Calculated properties

At the r²SCAN level, RbV4O8 (I4/m) shows an E_f of -2.6 eV per atom. According to r²SCAN, orthorhombic ZnSiN₂ (Pna2₁) has a volume per atom of 10 A^3/atom. At the r2SCAN+U level, rhombohedral BiMnO₃ (R-3) shows a volume per atom of 12 A^3/atom. At the r²SCAN level, Na4BaI5 (P4/nmm) shows a volume per atom of 37 A^3/atom. At the GGA-PBE level, tetragonal CaCo₂Os₂B₄ (P-4) shows a net spin moment of 0.0 Bohr magnetons per atom. According to r²SCAN, tetragonal U₄MoSi₃ (I4/mcm) has a volume per atom of 20 A^3/atom. According to GGA-PBE, monoclinic LiGd₂MnO₆ (P2₁/c) has a computed band gap of 0.0 eV. At the r²SCAN level, monoclinic Ag₅Zn₂Fe₃O₁₀ (C2/m) shows an E_f of -1.0 eV per atom. According to PBEsol+DMFT at 600 K with a fixed double counting, paramagnetic, trigonal Mn₃FeSb₄ (P-3m1) (double counting: fixed, kelvin: 600) has a band gap of the paramagnetic state from DMFT of 0.0 eV, a maximum persistent local moment μ_loc (one Cartesian component, paramagnetic DMFT) of 3.4 μB and a largest equal-time local moment along one axis in DMFT of 3.60 μB. According to r²SCAN, chalcopyrite BeSnAs2 (I-42d) has a density of 5.18 g/cm3, an energy above the lowest-energy combination of other phases of -73 meV/atom and a cohesive energy Ec of 3.45 eV per atom. According to r²SCAN, orthorhombic SrCoIr (Imma) has a net spin moment of 0.0 Bohr magnetons per atom. According to GGA-PBE, hexagonal CsCl (P6₃/mmc) has a volume per atom of 54 A^3/atom. When CsCl (Pm-3m) is measured, the volume is 35.04 Å³/atom (diffraction).